Simulation summary

According to PBEsol, GaAlW2S8 in Cm, no. 8 has a polycrystalline P-wave velocity of 4.698 km s⁻¹, a transverse sound velocity vt of the polycrystalline aggregate of 2.822 km s⁻¹ and an elastic-constant Debye temperature TD of 354.8 K.

At the SevenNet-l3i5 (machine-learned potential) level, Cu3V in Pm-3m, no. 221 (remark: without LO-TO splitting) shows a highest Γ-point phonon frequency of 235 cm-1.

According to PBEsol, Cd7S6Se in R3m has a V/N of 25.2 Å³/atom.

According to r2SCAN, Zn2Mg2S3Te in Amm2, no. 38 (uniaxially strained by -1.2% along [010]) has a min. optical phonon freq. at Γ (imag. as negative) of 51.92 cm-1, an average high-frequency dielectric constant of 5.057 and an isotropically averaged refractive index n(λ → ∞) of 2.249.

When CuAlO2 (delafossite 3R, R-3m) is measured, the highest zone-centre phonon is 773 cm⁻¹ (powder, 300 K, Raman spectroscopy). At the r2SCAN level, 2H-copper aluminum oxide (remark: without LO-TO splitting) shows a highest Γ-point phonon frequency of 864 cm-1.

At the PET-MAD-S 1.6+D3(BJ) (machine-learned potential) level, MgCd2HgS4 in P3m1 shows an elastic modulus C44 of 12.77 GPa, a νH of 0.387, a polycrystalline P-wave velocity of 4.050 km s⁻¹, a transverse sound velocity vt of the polycrystalline aggregate of 1.741 km s⁻¹ and an elastic-constant Debye temperature TD of 201.6 K.

At the MS-PBEl level, TaWS2Se2 in P-6m2, no. 187 shows an average DOS within approximately ±0.2 eV of the Fermi level of 0.417 states/eV per atom.

According to PBEsol, NiCoB2 in Amm2, no. 38 has a V/N of 7.7 Å³/atom.

At the r2SCAN+rVV10 level, BSF in P2_1/m, no. 11 (remark: doubtful: it includes the strain energy of another functional's geometry) shows a ΔHf of -1.56 eV per atom.

According to PBEsol+D3(BJ), 2H-aluminum nitride (under +4.5% shear between [1-100] and [11-20]) has an E_strain of 7.638 meV atom⁻¹ and a τ_shear of 5.257 GPa.

According to r2SCAN, Bi3Mg4K2Cs2Sb in I4mm, no. 107 has a min. optical phonon freq. at Γ (imag. as negative) of 51.68 cm-1.

At the PBEsol level, BiRb2KF6 in R3, no. 146 shows an εs of 6.3.

According to PBEsol, SnTi2Ca2SiO10 in C2, no. 5 has an average high-frequency dielectric constant of 4.743 and an isotropically averaged refractive index n(λ → ∞) of 2.178.

At the r2SCAN level, Ga2Mn2La in I4/mmm, no. 139 (remark: not the ground state) shows a crystallographic density Dx of 6.258 g/cm3, a mean NN distance of 2.744 Å, a lattice parameter along the a axis of 4.311 Å, a lattice parameter c of 11.09 Å and a Mn-site bond length averaged over the 4 nearest neighbours of 2.600 Å.

At the PBEsol level, ZnZrF6 in R-3 shows a min. optical phonon freq. at Γ (imag. as negative) of 15.53 cm-1, an average high-frequency dielectric constant of 2.233, an isotropically averaged refractive index n(λ → ∞) of 1.494 and a refractive index difference ne − no of 0.001.

According to r2SCAN, ScMgSe2 in R-3m, no. 166 has a lattice parameter along the a axis of 3.809 Å, a lattice parameter c of 19.56 Å, a crystallographic density Dx of 4.606 g/cm3 and a mean NN distance of 2.726 Å.

According to PBEsol, CuRu2Hf3 in P4/mmm, no. 123 has an average DOS within approximately ±0.2 eV of the Fermi level of 0.517 states/eV per atom, a GH of 81.33 GPa, an E_Hill of 212.4 GPa, an elastic modulus C11 of 320.1 GPa, an elastic modulus C12 of 122.7 GPa and an elastic modulus C13 of 124.2 GPa.

At the PBEsol level, cadmium silicon phosphide chalcopyrite (remark: without LO-TO splitting) shows a highest Γ-point phonon frequency of 476 cm-1.

At the PBEsol level, InAgCsFrCl6 in F-43m, no. 216 (remark: doubtful) shows an εs of 9.8.

At the rVV10 level, Hg2Sn2SeTe3 in R3m, no. 160 shows an average DOS within approximately ±0.2 eV of the Fermi level of 0.416 states/eV per atom.

According to LDA, Zn4MgSSe4 in R3m, no. 160 has a ΔHf of -0.77 eV per atom.

According to GFN1-xTB (tight binding), Ga5N4P in Imm2, no. 44 has a V/N of 14.7 Å³/atom.

According to MACE-MPA-0 (machine-learned potential), In4N2PAs in R3m, no. 160 has a V/N of 21.2 Å³/atom.

According to TPSS, RuHf2 in P-3m1, no. 164 has an average DOS within approximately ±0.2 eV of the Fermi level of 1.212 states/eV per atom.

At the HSE06 level, WMnSrBaO6 in F-43m, no. 216 shows a crystallographic density Dx of 6.930 g/cm3, a mean NN distance of 2.128 Å, a lattice parameter along the a axis of 8.125 Å, an average distance from Ba to its 12 nearest neighbors of 2.875 Å and an average distance from Sr to its 12 nearest neighbors of 2.875 Å.

According to PBEsol, SnCuLuS3 in P2_1/m, no. 11 has a ΔHf of -1.09 eV per atom.

According to BEEF-vdW, W2VMo in Fm-3m has an average DOS within approximately ±0.2 eV of the Fermi level of 0.473 states/eV per atom and an average vF of 6.681 10⁵ m/s.

According to HSE06, Zn2Cd2MgSe5 in I-4m2, no. 119 (using the MgHg2Zn2Se5 cell parameters) (remark: without LO-TO splitting) has a highest Γ-point phonon frequency of 316 cm-1.

At the r2SCAN+D3(BJ) level, HfZrSnS6 in Cm (-1% biaxial strain in the (001) plane) shows a min. optical phonon freq. at Γ (imag. as negative) of 50.42 cm-1.

At the PBEsol level, AgSbSn in Amm2, no. 38 shows a crystallographic density Dx of 8.163 g/cm3, a mean NN distance of 3.022 Å, a lattice parameter along the a axis of 3.053 Å, a b-axis lattice constant of 3.967 Å, a lattice parameter c of 11.70 Å and a Sb-site bond length averaged over the 12 nearest neighbours of 3.352 Å.

According to evGW0@r2SCAN, rubidium tribromide in P-1, no. 2 (using the KBr3 cell parameters) has a theoretical direct band gap of 4.447 eV.

According to PBEsol, sulfur dioxide in Ama2, no. 40 has a theoretical band gap of 4.24 eV.